According to PBEsol, HfSiC<sub>2</sub> in P3m1, No. 156 has an elastic constant C33 of 237.8 GPa, an elastic constant C44 of 45.23 GPa, a Poisson's ratio (Hill average) of 0.338, a longitudinal speed of sound in a polycrystal of 5.888 km/s, a transverse speed of sound in a polycrystal of 2.911 km/s and an elastic Debye temperature of 414.2 K. According to LDA (VWN), cubic BaF2 in Fm-3m (at 7.5 GPa) has a theoretical band gap of 6.91 eV. In experiments on BaF2 (Fm-3m) at ambient pressure, the band gap is 10.5 eV.